Relaxed structures from a DFT study of Pb on Dy's site in Dy2O3 (Ia-3)

They can include metastable forms and reference structures, such as a clean host or a free molecule. Learned potentials proposed many of the starting structures, and made any amorphous part.

A periodic cell (Dy31O48Pb, charge +1), relaxed in HSE06 with forces of up to 0.11 eV/Å left:
80
Lattice="0 0 -10.5989 0 10.5989 0 10.5989 0 0" pbc="T T T"
Dy 7.941 2.302 -10.591
Dy 2.653 2.991 -10.573
O 3.816 1.376 -9.556
O 6.809 3.926 -9.56
O 1.498 6.691 -9.552
O 9.156 9.275 -9.644
O 9.639 1.442 -9.277
O 1.043 3.817 -9.226
O 6.346 6.806 -9.24
O 4.219 9.1 -9.233
O 1.323 9.64 -9.16
O 6.69 1.048 -9.103
O 3.928 4.255 -9.103
O 9.229 6.376 -9.105
Dy 5.306 2.657 -8.285
Dy 0.007 7.942 -8.299
Dy 7.611 5.309 -7.95
Dy 2.991 0.027 -7.947
Dy 2.315 5.306 -7.945
Dy 8.294 10.587 -7.946
Dy 0.027 2.654 -7.609
Dy 5.291 7.949 -7.616
O 1.375 1.044 -6.784
O 9.235 4.251 -6.81
O 3.924 6.352 -6.795
O 6.671 9.559 -6.811
O 4.254 1.499 -6.672
O 6.351 3.806 -6.676
O 1.04 6.809 -6.676
O 9.55 9.101 -6.694
O 9.1 1.368 -6.381
O 6.789 6.673 -6.352
O 3.791 9.236 -6.35
O 1.497 3.929 -6.346
Dy 5.299 0 -5.3
Dy 10.597 0.001 -5.301
Dy 2.655 2.316 -5.294
Dy 7.947 2.985 -5.31
Dy 5.296 5.297 -5.303
Dy 10.597 5.3 -5.301
Dy 2.649 7.612 -5.292
Dy 7.942 8.283 -5.312
O 6.806 1.362 -4.254
O 9.096 6.67 -4.256
O 3.805 3.925 -4.25
O 1.495 9.231 -4.224
O 1.047 1.498 -3.91
O 9.558 3.789 -3.929
O 4.247 6.791 -3.929
O 6.344 9.097 -3.931
O 3.924 1.041 -3.791
O 6.673 4.249 -3.81
O 1.361 6.347 -3.794
O 9.221 9.552 -3.819
Dy 5.309 2.651 -2.99
Dy 10.572 7.943 -2.995
Dy 2.301 0.01 -2.658
Dy 2.985 5.29 -2.653
Dy 8.283 5.289 -2.657
Dy 7.606 10.573 -2.659
Dy 10.587 2.656 -2.305
Dy 5.288 7.942 -2.317
O 1.368 4.221 -1.499
O 6.67 6.345 -1.503
O 3.906 9.551 -1.501
O 9.273 0.958 -1.445
O 6.375 1.495 -1.37
O 4.25 3.79 -1.365
O 9.551 6.783 -1.378
O 0.956 9.156 -1.327
O 1.441 1.324 -0.96
O 9.1 3.907 -1.049
O 3.788 6.671 -1.043
O 6.781 9.223 -1.049
Pb 10.597 0 -0.003
Dy -0.001 5.3 -0.004
Dy 5.3 5.298 -0.004
Dy 7.943 7.607 -0.028
Dy 2.655 8.296 -0.015
Dy 5.298 10.597 -0.001

A periodic cell (Dy31O48Pb, charge -1), relaxed in HSE06:
80
Lattice="0 0 -10.5989 0 10.5989 0 10.5989 0 0" pbc="T T T"
Dy 7.948 7.598 -10.59
Dy 2.664 8.258 -10.581
O 3.786 1.362 -9.559
O 6.782 3.923 -9.567
O 1.502 6.631 -9.563
O 8.978 9.146 -9.416
O 9.417 1.613 -9.163
O 1.051 3.778 -9.239
O 6.341 6.775 -9.228
O 4.303 9.097 -9.229
O 6.64 1.037 -9.108
O 3.935 4.252 -9.107
O 9.224 6.292 -9.11
O 1.446 9.408 -8.988
Dy 5.293 2.637 -8.3
Dy 10.575 7.932 -8.273
Dy 2.309 5.284 -7.964
Dy 7.607 5.275 -7.96
Dy 2.998 10.576 -7.953
Dy 8.268 0.022 -7.944
Dy 10.585 2.648 -7.613
Dy 5.319 7.946 -7.611
O 1.371 1.042 -6.823
O 9.224 4.254 -6.788
O 3.938 6.333 -6.814
O 6.672 9.553 -6.787
O 4.261 1.494 -6.674
O 6.341 3.786 -6.672
O 1.043 6.774 -6.677
O 9.558 9.094 -6.644
O 9.106 1.372 -6.306
O 1.502 3.927 -6.348
O 6.81 6.658 -6.348
O 3.821 9.215 -6.346
Dy 2.647 2.301 -5.316
Dy 7.954 2.989 -5.291
Dy 0.003 5.293 -5.307
Dy 5.303 5.293 -5.307
Dy 2.65 7.599 -5.324
Dy 7.958 8.286 -5.297
Dy 0.003 10.592 -5.307
Dy 5.301 10.594 -5.307
O 6.784 1.372 -4.268
O 3.795 3.929 -4.268
O 9.102 6.661 -4.267
O 1.499 9.215 -4.308
O 1.046 1.493 -3.969
O 9.561 3.812 -3.937
O 4.263 6.801 -3.942
O 6.343 9.093 -3.941
O 3.932 1.034 -3.826
O 6.668 4.253 -3.799
O 1.381 6.332 -3.827
O 9.233 9.546 -3.791
Dy 5.284 2.641 -3.003
Dy 0.019 7.938 -3.003
Dy 7.605 0.01 -2.662
Dy 2.997 5.31 -2.655
Dy 8.296 5.304 -2.651
Dy 2.336 10.565 -2.669
Dy 0.03 2.656 -2.341
Dy 5.312 7.95 -2.314
O 9.155 1.184 -1.632
O 1.381 4.294 -1.503
O 6.669 6.334 -1.507
O 1.191 8.97 -1.453
O 3.966 9.55 -1.506
O 6.301 1.491 -1.385
O 4.264 3.812 -1.385
O 9.555 6.81 -1.375
O 1.622 1.436 -1.193
O 9.102 3.957 -1.051
O 6.819 9.225 -1.054
O 3.822 6.663 -1.048
Dy 7.941 2.328 -0.033
Dy 2.656 2.988 -0.025
Dy 0.002 5.293 -0.008
Dy 5.302 5.293 -0.007
Pb 0.001 10.591 -0.011
Dy 5.303 10.593 -0.008

A periodic cell (Dy31O48Pb, charge -2, net moment 1 μB), relaxed in HSE06:
80
Lattice="0 0 -10.5989 0 10.5989 0 10.5989 0 0" pbc="T T T"
Dy 5.294 0.002 -10.598
Dy 2.679 8.253 -10.556
O 6.777 3.932 -9.561
O 1.517 6.612 -9.558
O 3.777 1.367 -9.547
O 8.918 9.109 -9.302
O 9.356 1.637 -9.152
O 1.062 3.768 -9.234
O 6.352 6.788 -9.237
O 4.313 9.104 -9.216
O 6.621 1.042 -9.093
O 3.937 4.254 -9.107
O 9.232 6.285 -9.116
O 1.456 9.347 -8.964
Dy 5.288 2.639 -8.296
Dy 10.576 7.929 -8.254
Dy 2.314 5.279 -7.962
Dy 7.611 5.285 -7.968
Dy 2.973 10.568 -7.964
Dy 8.262 0.044 -7.931
Dy 10.577 2.637 -7.636
Dy 5.327 7.951 -7.612
O 1.375 1.053 -6.833
O 9.226 4.261 -6.79
O 3.943 6.334 -6.813
O 6.669 9.557 -6.776
O 4.263 1.494 -6.672
O 6.343 3.788 -6.667
O 1.049 6.768 -6.668
O 9.572 9.093 -6.627
O 9.113 1.385 -6.297
O 1.503 3.928 -6.346
O 6.814 6.658 -6.349
O 3.819 9.217 -6.339
Dy 0.011 0.003 -5.315
Dy 2.648 2.305 -5.322
Dy 7.959 2.989 -5.282
Dy 0.006 5.301 -5.299
Dy 5.307 5.298 -5.302
Dy 2.641 7.602 -5.316
Dy 7.963 8.297 -5.299
Dy 5.311 10.596 -5.3
O 6.797 1.364 -4.257
O 3.797 3.934 -4.266
O 9.097 6.671 -4.264
O 1.493 9.223 -4.315
O 1.051 1.508 -3.989
O 9.565 3.825 -3.94
O 4.26 6.805 -3.942
O 6.345 9.088 -3.93
O 3.941 1.04 -3.833
O 6.667 4.251 -3.796
O 1.373 6.343 -3.812
O 9.224 9.576 -3.85
Dy 5.294 2.632 -2.998
Dy 10.577 7.987 -2.965
Dy 2.355 10.567 -2.671
Dy 2.998 5.318 -2.65
Dy 8.306 5.302 -2.647
Dy 7.644 10.569 -2.614
Dy 0.053 2.67 -2.348
Dy 5.311 7.953 -2.303
O 9.118 1.298 -1.692
O 1.393 4.304 -1.497
O 6.679 6.336 -1.512
O 1.307 8.909 -1.491
O 3.982 9.563 -1.507
O 6.294 1.484 -1.377
O 4.27 3.81 -1.383
O 9.585 6.751 -1.386
O 1.646 1.448 -1.254
O 9.102 3.973 -1.038
O 3.834 6.66 -1.044
O 6.76 9.215 -1.025
Pb 10.406 10.397 -0.204
Dy 7.938 2.346 -0.034
Dy 2.645 2.964 -0.033
Dy 0.012 5.285 0.001
Dy 5.31 5.302 -0.005
Dy 7.996 7.636 -0.032

A periodic cell (Dy31O48Pb, charge -3), relaxed in HSE06:
80
Lattice="0 0 -10.5989 0 10.5989 0 10.5989 0 0" pbc="T T T"
Dy 0.012 5.266 -10.592
Dy 2.668 8.261 -10.536
O 6.77 3.937 -9.566
O 1.518 6.594 -9.563
O 3.77 1.375 -9.531
O 8.887 9.094 -9.272
O 1.079 3.762 -9.224
O 6.351 6.792 -9.233
O 4.321 9.11 -9.21
O 6.603 1.037 -9.092
O 9.273 1.743 -9.091
O 3.95 4.269 -9.098
O 9.233 6.28 -9.132
O 1.515 9.268 -8.864
Dy 5.288 2.642 -8.293
Dy 10.569 7.923 -8.247
Dy 2.317 5.28 -7.958
Dy 7.616 5.293 -7.98
Dy 2.977 10.567 -7.95
Dy 8.269 0.066 -7.942
Dy 10.576 2.652 -7.631
Dy 5.337 7.956 -7.615
O 1.385 1.07 -6.839
O 9.229 4.28 -6.777
O 3.943 6.341 -6.81
O 6.676 9.567 -6.777
O 4.278 1.502 -6.66
O 6.349 3.79 -6.667
O 1.045 6.762 -6.663
O 9.575 9.095 -6.639
O 6.812 6.656 -6.352
O 9.12 1.391 -6.287
O 1.511 3.942 -6.331
O 3.831 9.22 -6.321
Dy 0.018 0.003 -5.334
Dy 5.33 0.002 -5.29
Dy 2.652 2.308 -5.321
Dy 7.965 2.986 -5.273
Dy 0.011 5.312 -5.279
Dy 5.307 5.298 -5.302
Dy 2.63 7.606 -5.307
Dy 7.963 8.304 -5.314
O 6.801 1.367 -4.259
O 3.8 3.933 -4.26
O 9.085 6.677 -4.261
O 1.478 9.223 -4.32
O 1.047 1.509 -4.007
O 9.576 3.824 -3.933
O 4.257 6.803 -3.944
O 6.348 9.076 -3.924
O 9.205 9.601 -3.918
O 3.946 1.035 -3.839
O 6.665 4.248 -3.798
O 1.376 6.342 -3.808
Dy 5.302 2.62 -2.994
Dy 10.517 8.03 -2.935
Dy 2.363 10.56 -2.678
Dy 2.995 5.327 -2.644
Dy 8.313 5.287 -2.646
Dy 7.675 10.507 -2.571
Dy 0.075 2.659 -2.341
Dy 5.296 7.954 -2.296
O 9.102 1.329 -1.723
O 1.4 4.312 -1.489
O 6.686 6.339 -1.524
O 1.335 8.881 -1.505
O 3.97 9.565 -1.505
O 6.288 1.468 -1.377
O 4.288 3.823 -1.381
O 9.611 6.682 -1.404
O 1.747 1.508 -1.334
O 9.105 3.962 -1.035
O 3.831 6.667 -1.034
O 6.691 9.196 -0.999
Pb 10.247 10.239 -0.362
Dy 8.039 7.666 -0.093
Dy 5.275 0.008 0.001
Dy 7.931 2.355 -0.041
Dy 2.66 2.968 -0.033
Dy 5.32 5.321 0

A periodic cell (Dy31O48Pb, net moment 1 μB), relaxed in HSE06:
80
Lattice="0 0 -10.5989 0 10.5989 0 10.5989 0 0" pbc="T T T"
O 3.804 1.366 -9.562
O 6.8 3.921 -9.567
O 1.503 6.657 -9.56
O 9.066 9.203 -9.53
O 9.525 1.53 -9.22
O 1.049 3.794 -9.234
O 6.345 6.788 -9.237
O 4.266 9.094 -9.234
O 6.668 1.039 -9.106
O 3.934 4.251 -9.106
O 9.228 6.326 -9.11
O 1.391 9.514 -9.072
Dy 5.302 2.643 -8.298
Dy 10.594 7.931 -8.293
Dy 3.001 -0.001 -7.953
Dy 2.313 5.292 -7.956
Dy 7.608 5.289 -7.957
Dy 8.288 0 -7.948
Dy 0.011 2.645 -7.61
Dy 5.306 7.942 -7.614
O 1.378 1.038 -6.807
O 9.232 4.249 -6.805
O 3.933 6.337 -6.808
O 6.673 9.552 -6.806
O 4.262 1.494 -6.676
O 6.347 3.79 -6.679
O 1.044 6.789 -6.678
O 9.556 9.091 -6.674
O 6.802 6.661 -6.352
O 3.805 9.22 -6.351
O 9.104 1.367 -6.344
O 1.505 3.923 -6.349
Dy 2.655 2.302 -5.308
Dy 7.952 2.986 -5.306
Dy 0.003 5.292 -5.308
Dy 5.303 5.29 -5.309
Dy 2.654 7.597 -5.308
Dy 7.95 8.282 -5.31
Dy 0.003 10.592 -5.309
Dy 5.302 10.59 -5.308
O 6.8 1.362 -4.266
O 3.802 3.922 -4.263
O 9.1 6.661 -4.267
O 1.499 9.216 -4.272
O 1.049 1.492 -3.942
O 9.561 3.794 -3.938
O 4.26 6.79 -3.938
O 6.344 9.088 -3.939
O 3.932 1.033 -3.811
O 6.673 4.248 -3.807
O 1.373 6.333 -3.812
O 9.228 9.544 -3.809
Dy 5.3 2.642 -3.003
Dy 10.597 7.936 -3.005
Dy 2.996 5.295 -2.658
Dy 8.294 5.292 -2.659
Dy 2.319 10.582 -2.671
Dy 7.604 10.584 -2.662
Dy 0.011 2.654 -2.323
Dy 5.3 7.941 -2.318
O 9.215 1.07 -1.546
O 1.378 4.255 -1.506
O 6.671 6.333 -1.511
O 3.936 9.546 -1.507
O 6.338 1.49 -1.384
O 4.26 3.795 -1.38
O 9.555 6.792 -1.382
O 1.077 9.059 -1.393
O 1.539 1.379 -1.086
O 9.101 3.925 -1.054
O 6.801 9.216 -1.055
O 3.806 6.661 -1.049
Dy 7.941 2.304 -0.016
Dy 2.657 2.99 -0.002
Dy 0.003 5.292 -0.011
Dy 5.303 5.292 -0.008
Dy 7.948 7.594 -0.014
Dy 2.664 8.275 -0.002
Pb 0.002 10.591 -0.007
Dy 5.305 10.591 -0.008

A periodic cell (Dy31O48Pb, charge +1), relaxed in DD-RSH-CAM:
80
Lattice="0 0 -10.5989 0 10.5989 0 10.5989 0 0" pbc="T T T"
Dy 7.941 2.299 -10.587
Dy 2.654 2.994 -10.574
O 9.166 9.277 -9.652
O 3.818 1.377 -9.555
O 6.809 3.927 -9.558
O 1.496 6.696 -9.557
O 9.649 1.43 -9.281
O 1.046 3.819 -9.224
O 6.348 6.809 -9.237
O 4.217 9.106 -9.232
O 1.319 9.651 -9.171
O 6.696 1.044 -9.104
O 3.925 4.252 -9.099
O 9.228 6.384 -9.107
Dy 5.311 2.655 -8.289
Dy 0.014 7.942 -8.302
Dy 7.611 5.311 -7.951
Dy 2.993 0.027 -7.946
Dy 2.311 5.313 -7.947
Dy 8.299 10.588 -7.943
Dy 0.026 2.655 -7.607
Dy 5.282 7.946 -7.613
O 1.376 1.047 -6.782
O 9.234 4.251 -6.811
O 3.921 6.349 -6.789
O 6.672 9.553 -6.814
O 4.252 1.502 -6.675
O 6.349 3.811 -6.679
O 1.042 6.81 -6.674
O 9.551 9.099 -6.699
O 9.104 1.369 -6.384
O 6.788 6.677 -6.355
O 3.789 9.236 -6.35
O 1.502 3.926 -6.349
Dy 5.298 0 -5.303
Dy 2.654 2.311 -5.289
Dy 7.946 2.988 -5.317
Dy 0 5.298 -5.302
Dy 5.3 5.301 -5.301
Dy 2.65 7.612 -5.29
Dy 7.941 8.285 -5.311
Dy 0 10.597 -5.303
O 6.808 1.364 -4.253
O 3.811 3.922 -4.251
O 9.098 6.67 -4.257
O 1.493 9.228 -4.218
O 1.043 1.497 -3.904
O 9.553 3.787 -3.928
O 4.246 6.788 -3.924
O 6.343 9.099 -3.931
O 3.926 1.043 -3.791
O 6.675 4.246 -3.812
O 1.362 6.348 -3.793
O 9.22 9.554 -3.823
Dy 5.31 2.65 -2.989
Dy 10.568 7.944 -2.997
Dy 2.299 0.013 -2.66
Dy 2.986 5.285 -2.654
Dy 8.283 5.29 -2.659
Dy 7.603 10.568 -2.657
Dy 10.586 2.657 -2.301
Dy 5.288 7.943 -2.317
O 1.368 4.217 -1.496
O 6.669 6.344 -1.503
O 3.901 9.552 -1.501
O 9.277 0.948 -1.433
O 6.383 1.495 -1.373
O 4.25 3.791 -1.366
O 9.553 6.777 -1.38
O 0.948 9.168 -1.323
O 1.429 1.319 -0.951
O 9.098 3.902 -1.049
O 3.787 6.673 -1.048
O 6.777 9.221 -1.047
Dy 5.297 0.002 -0.004
Pb 10.597 -0.001 -0.002
Dy 5.296 5.3 -0.001
Dy 10.597 5.297 -0.001
Dy 7.943 7.604 -0.033
Dy 2.657 8.299 -0.013

A periodic cell (Dy31O48Pb, charge -1), relaxed in DD-RSH-CAM:
80
Lattice="0 0 -10.5989 0 10.5989 0 10.5989 0 0" pbc="T T T"
Dy 7.949 7.601 -10.59
Dy 2.662 8.259 -10.583
O 3.789 1.363 -9.557
O 6.78 3.922 -9.565
O 1.5 6.633 -9.562
O 8.987 9.15 -9.42
O 9.421 1.605 -9.166
O 1.053 3.78 -9.237
O 6.343 6.773 -9.227
O 4.299 9.098 -9.229
O 6.642 1.039 -9.11
O 3.934 4.249 -9.109
O 9.224 6.296 -9.112
O 1.444 9.412 -8.997
Dy 5.294 2.636 -8.3
Dy 10.578 7.934 -8.274
Dy 2.31 5.285 -7.964
Dy 7.609 5.275 -7.96
Dy 2.995 10.576 -7.954
Dy 8.269 0.019 -7.946
Dy 10.585 2.647 -7.616
Dy 5.318 7.946 -7.613
O 1.372 1.044 -6.821
O 9.223 4.252 -6.787
O 3.936 6.335 -6.812
O 6.673 9.551 -6.786
O 4.258 1.491 -6.676
O 6.344 3.789 -6.673
O 1.045 6.772 -6.678
O 9.557 9.096 -6.646
O 1.5 3.925 -6.351
O 6.808 6.659 -6.35
O 9.108 1.373 -6.31
O 3.822 9.214 -6.349
Dy 2.647 2.301 -5.315
Dy 7.954 2.988 -5.291
Dy 0.003 5.293 -5.307
Dy 5.303 5.294 -5.306
Dy 2.65 7.6 -5.324
Dy 7.958 8.286 -5.298
Dy 0.003 10.592 -5.308
Dy 5.301 10.593 -5.307
O 6.782 1.373 -4.266
O 3.798 3.928 -4.265
O 9.105 6.662 -4.264
O 1.497 9.215 -4.304
O 1.048 1.491 -3.967
O 9.559 3.814 -3.936
O 4.261 6.798 -3.941
O 6.345 9.095 -3.939
O 3.93 1.036 -3.828
O 6.669 4.251 -3.801
O 1.382 6.334 -3.828
O 9.232 9.544 -3.793
Dy 5.284 2.64 -3.002
Dy 0.02 7.94 -3
Dy 7.608 0.01 -2.66
Dy 2.996 5.31 -2.654
Dy 8.296 5.303 -2.651
Dy 2.335 10.567 -2.667
Dy 0.028 2.654 -2.34
Dy 5.311 7.95 -2.314
O 9.158 1.18 -1.623
O 1.382 4.29 -1.501
O 6.671 6.337 -1.505
O 1.187 8.979 -1.45
O 3.964 9.549 -1.504
O 6.306 1.49 -1.385
O 4.261 3.813 -1.386
O 9.553 6.808 -1.376
O 1.613 1.433 -1.189
O 9.104 3.955 -1.053
O 6.816 9.224 -1.056
O 3.824 6.664 -1.05
Dy 7.944 2.327 -0.031
Dy 2.655 2.985 -0.025
Dy 0.002 5.293 -0.008
Dy 5.302 5.294 -0.007
Pb 0.001 10.591 -0.011
Dy 5.303 10.593 -0.008

A periodic cell (Dy31O48Pb, charge -2, net moment 1 μB), relaxed in DD-RSH-CAM:
80
Lattice="0 0 -10.5989 0 10.5989 0 10.5989 0 0" pbc="T T T"
Dy 2.677 8.252 -10.558
O 6.773 3.932 -9.558
O 1.513 6.612 -9.557
O 3.781 1.368 -9.546
O 8.929 9.114 -9.307
O 1.063 3.772 -9.233
O 6.355 6.786 -9.236
O 4.31 9.106 -9.217
O 6.621 1.044 -9.097
O 9.349 1.637 -9.15
O 3.936 4.251 -9.11
O 9.231 6.289 -9.118
O 1.459 9.34 -8.964
Dy 5.288 2.638 -8.295
Dy 10.577 7.928 -8.253
Dy 2.314 5.279 -7.962
Dy 7.612 5.284 -7.968
Dy 2.971 10.568 -7.966
Dy 8.261 0.043 -7.932
Dy 10.577 2.635 -7.638
Dy 5.326 7.95 -7.614
O 1.376 1.054 -6.829
O 9.226 4.258 -6.788
O 3.941 6.336 -6.81
O 6.67 9.553 -6.773
O 4.26 1.491 -6.674
O 6.344 3.791 -6.668
O 1.051 6.764 -6.668
O 9.568 9.095 -6.629
O 6.811 6.659 -6.352
O 9.115 1.384 -6.299
O 1.5 3.927 -6.349
O 3.821 9.217 -6.342
Dy 0.01 0.002 -5.315
Dy 2.647 2.305 -5.321
Dy 7.959 2.987 -5.284
Dy 0.006 5.3 -5.299
Dy 5.307 5.298 -5.302
Dy 2.642 7.604 -5.317
Dy 7.962 8.295 -5.298
Dy 5.311 10.596 -5.301
O 6.794 1.365 -4.255
O 3.799 3.933 -4.265
O 9.101 6.671 -4.261
O 1.491 9.222 -4.311
O 1.052 1.504 -3.989
O 9.562 3.827 -3.94
O 4.258 6.802 -3.941
O 6.348 9.092 -3.929
O 9.223 9.572 -3.851
O 3.941 1.042 -3.837
O 6.668 4.249 -3.799
O 1.374 6.345 -3.815
Dy 5.293 2.633 -2.997
Dy 10.58 7.987 -2.962
Dy 2.996 5.317 -2.65
Dy 2.356 10.568 -2.672
Dy 8.304 5.303 -2.647
Dy 7.648 10.571 -2.614
Dy 0.051 2.668 -2.349
Dy 5.311 7.953 -2.305
O 9.123 1.293 -1.681
O 1.392 4.301 -1.495
O 6.68 6.339 -1.508
O 1.302 8.92 -1.486
O 3.981 9.559 -1.505
O 6.298 1.482 -1.379
O 4.267 3.813 -1.384
O 9.581 6.749 -1.386
O 1.646 1.451 -1.261
O 9.104 3.972 -1.041
O 3.836 6.661 -1.048
O 6.758 9.214 -1.029
Pb 10.417 10.408 -0.193
Dy 5.294 0.002 0
Dy 7.937 2.347 -0.033
Dy 2.643 2.962 -0.032
Dy 0.01 5.285 0
Dy 5.308 5.302 -0.004
Dy 7.996 7.639 -0.03

A periodic cell (Dy31O48Pb, charge -3), relaxed in DD-RSH-CAM:
80
Lattice="0 0 -10.5989 0 10.5989 0 10.5989 0 0" pbc="T T T"
Dy 0.01 5.266 -10.593
Dy 2.668 8.258 -10.537
O 6.765 3.938 -9.564
O 1.514 6.593 -9.562
O 3.775 1.376 -9.531
O 8.9 9.1 -9.275
O 1.079 3.767 -9.223
O 6.353 6.789 -9.232
O 4.32 9.112 -9.211
O 6.602 1.037 -9.096
O 9.256 1.751 -9.082
O 3.948 4.265 -9.101
O 9.23 6.283 -9.133
O 1.523 9.252 -8.857
Dy 5.289 2.641 -8.293
Dy 10.57 7.92 -8.244
Dy 2.317 5.28 -7.959
Dy 7.617 5.29 -7.979
Dy 2.974 10.567 -7.954
Dy 8.267 0.065 -7.942
Dy 10.577 2.648 -7.634
Dy 5.335 7.956 -7.617
O 1.386 1.07 -6.834
O 9.228 4.276 -6.774
O 3.942 6.342 -6.808
O 6.677 9.562 -6.775
O 4.274 1.499 -6.662
O 6.351 3.792 -6.668
O 1.046 6.757 -6.663
O 9.57 9.097 -6.64
O 6.809 6.657 -6.355
O 9.123 1.39 -6.288
O 1.509 3.939 -6.334
O 3.834 9.219 -6.325
Dy 0.017 0 -5.333
Dy 5.33 0.002 -5.292
Dy 2.651 2.308 -5.321
Dy 7.965 2.984 -5.274
Dy 0.011 5.31 -5.279
Dy 5.306 5.298 -5.303
Dy 2.631 7.607 -5.31
Dy 7.963 8.301 -5.312
O 6.798 1.369 -4.256
O 3.801 3.932 -4.259
O 9.09 6.678 -4.258
O 1.477 9.22 -4.317
O 1.048 1.505 -4.007
O 9.572 3.826 -3.933
O 4.255 6.8 -3.944
O 6.351 9.081 -3.923
O 9.206 9.595 -3.918
O 3.946 1.037 -3.844
O 6.666 4.245 -3.8
O 1.378 6.344 -3.811
Dy 5.299 2.621 -2.993
Dy 10.523 8.028 -2.931
Dy 2.366 10.561 -2.68
Dy 2.993 5.325 -2.645
Dy 8.31 5.288 -2.646
Dy 7.679 10.513 -2.572
Dy 0.073 2.659 -2.343
Dy 5.297 7.954 -2.299
O 9.108 1.325 -1.711
O 1.399 4.312 -1.487
O 6.686 6.342 -1.519
O 1.331 8.893 -1.499
O 3.97 9.56 -1.504
O 1.755 1.516 -1.35
O 6.292 1.467 -1.38
O 4.285 3.826 -1.381
O 9.605 6.682 -1.404
O 9.106 3.961 -1.04
O 3.834 6.667 -1.039
O 6.692 9.196 -1.005
Pb 10.259 10.251 -0.35
Dy 8.038 7.67 -0.087
Dy 5.276 0.007 -0.002
Dy 7.929 2.358 -0.041
Dy 2.656 2.966 -0.033
Dy 5.318 5.321 0.001

A periodic cell (Dy31O48Pb, net moment 1 μB), relaxed in DD-RSH-CAM with forces of up to 0.11 eV/Å left:
80
Lattice="0 0 -10.5989 0 10.5989 0 10.5989 0 0" pbc="T T T"
O 3.809 1.367 -9.561
O 6.799 3.919 -9.565
O 1.501 6.66 -9.558
O 9.078 9.209 -9.538
O 9.532 1.519 -9.225
O 1.05 3.799 -9.232
O 6.348 6.787 -9.237
O 4.261 9.096 -9.234
O 6.671 1.041 -9.108
O 3.932 4.248 -9.109
O 9.228 6.331 -9.113
O 1.386 9.521 -9.084
Dy 5.302 2.644 -8.297
Dy 10.595 7.934 -8.295
Dy 2.998 0.001 -7.956
Dy 8.291 -0.001 -7.952
Dy 2.315 5.292 -7.955
Dy 7.61 5.29 -7.957
Dy 0.012 2.642 -7.613
Dy 5.305 7.942 -7.616
O 1.379 1.039 -6.801
O 9.232 4.245 -6.804
O 3.932 6.34 -6.805
O 6.675 9.55 -6.804
O 4.26 1.49 -6.678
O 6.35 3.793 -6.68
O 1.046 6.788 -6.68
O 9.554 9.094 -6.676
O 1.502 3.922 -6.351
O 6.799 6.662 -6.355
O 3.806 9.22 -6.355
O 9.107 1.367 -6.348
Dy 2.655 2.304 -5.308
Dy 7.951 2.984 -5.306
Dy 0.003 5.292 -5.308
Dy 5.302 5.29 -5.309
Dy 2.654 7.6 -5.307
Dy 7.949 8.28 -5.31
Dy 0.003 10.592 -5.309
Dy 5.301 10.589 -5.308
O 6.798 1.362 -4.262
O 3.805 3.921 -4.26
O 9.103 6.663 -4.264
O 1.496 9.216 -4.267
O 1.051 1.49 -3.939
O 9.559 3.795 -3.937
O 4.257 6.787 -3.937
O 6.347 9.091 -3.938
O 3.931 1.035 -3.812
O 6.674 4.245 -3.81
O 1.373 6.337 -3.813
O 9.227 9.542 -3.815
Dy 5.301 2.642 -3.002
Dy 10.596 7.938 -3.001
Dy 2.993 5.295 -2.658
Dy 8.293 5.291 -2.66
Dy 2.317 10.583 -2.669
Dy 7.607 10.583 -2.659
Dy 0.01 2.651 -2.321
Dy 5.299 7.941 -2.32
O 9.221 1.062 -1.535
O 1.378 4.251 -1.503
O 6.672 6.335 -1.508
O 3.933 9.544 -1.504
O 6.342 1.487 -1.385
O 4.257 3.797 -1.38
O 9.553 6.787 -1.384
O 1.07 9.071 -1.387
O 1.528 1.373 -1.079
O 9.103 3.922 -1.056
O 3.807 6.662 -1.051
O 6.796 9.214 -1.057
Dy 7.944 2.302 -0.015
Dy 2.654 2.986 -0.001
Dy 0.004 5.293 -0.011
Dy 5.302 5.292 -0.008
Dy 7.951 7.598 -0.015
Dy 2.661 8.276 -0.003
Pb 0.002 10.592 -0.007
Dy 5.306 10.591 -0.008
